Calculated properties

Compound & Symmetry & System & Theory & Remark & Result & experiment \\
\hline
KSrHgP & F$\bar{4}$3m & - & DFT (r2SCAN) & - & E$_{form}$ -0.6 eV per atom & - \\
CuAu-I-type PtMn & - & +1.5% biaxial strain in the (110) plane & PBEsol+SOC & - & total magnetic moment per atom 0.0 μ_B/atom & - \\
ScHfIrPd & F$\bar{4}$3m & - & MACE-MPA-0 (machine-learned potential) & without LO-TO splitting & highest-frequency Γ mode without LO–TO splitting 216 1/cm & - \\
wurtzite ZnO & P63mc & -0.75% biaxial strain in the (10-10) plane & r2SCAN+D4 & - & atomic volume 12 Å³/atom & unstrained ZnO (P63mc): volume = 11.80 Å³/atom (diffraction) \\